lutetium sulfide (Pnma) (uniaxial [001] strain of -2%) was studied in hybrid DFT (HSE06), where its theoretical VBM–CBM gap equals 1.5 eV. In experiments on unstrained Lu2S3 (corundum, R-3c), the band gap is 3.18 eV.
SrTl2Se2O8 (R-3m) was studied in hybrid DFT (HSE06), where its a-axis length equals 5.830 Å, its c-axis length equals 22.70 Å, its mass per unit volume equals 5.832 g/cm³ and its mean nearest-neighbour distance equals 1.865 Å.
Within DFT (PBEsol), Sr2RhZn (Amm2) is found to have a DOS within ~0.2 eV of E_F of 0.531 states/eV per atom, an average electron speed at the Fermi level of 4.116 10⁵ m/s and a ΔE relative to R3m of 51.69 meV atom⁻¹.
Within r2SCAN+rVV10, Ti2Se3 (R-3m) (uniaxial [11-20] strain of +2%) is found to have a volume of 21 Å^3/atom.
Al2Ga3N3As2 (C2) (biaxial ε_∥ = -3%, (001) plane) was studied in HSE12, where its theoretical minimum vertical band gap equals 2.508 eV.
Within MACE-MPA-0 (machine-learned potential), ThCu2Sb2 (P-3m1) (remark: without LO-TO splitting) is found to have a top zone-centre optical mode of 185 1/cm.
VSn2Pt2Se10 (P-3m1) was studied in rev-vdW-DF2, where its DOS within ~0.4 eV of E_F equals 0.343 states/eV per atom, its spin polarization near E_F equals 47.02 % and its maximum site-projected spin moment equals 1.451 μ_B.
Within PBEsol+DMFT, Re3Pt12Ni (P4/mmm) is found to have a largest long-lived d-shell local moment in the paramagnetic state of 0.569 μ_B, a maximum short-time (τ = 0) d-shell moment of 1.049 μ_B and a quasiparticle mass enhancement 1/Z of 1.254.
IrNi3Si2 (P-6m2) was studied in DFT (PBEsol), where its DOS within ~0.2 eV of E_F equals 0.567 states/eV per atom.
dicobalt nitride (Pnnm) was studied in MACE-MPA-0 (machine-learned potential), where its volume equals 9 Å^3/atom. When it is measured, the volume is 9.52 Å³/atom (diffraction).
LiAuH2 (R-3m) was studied in DFT (PBEsol) (remark: without LO-TO splitting), where its top zone-centre optical mode equals 2005 1/cm.
Within hybrid DFT (HSE06), ZrPo (P63/mmc) is found to have a volume of 26 Å^3/atom. In experiments on it, the volume is 24.30 Å³/atom (diffraction).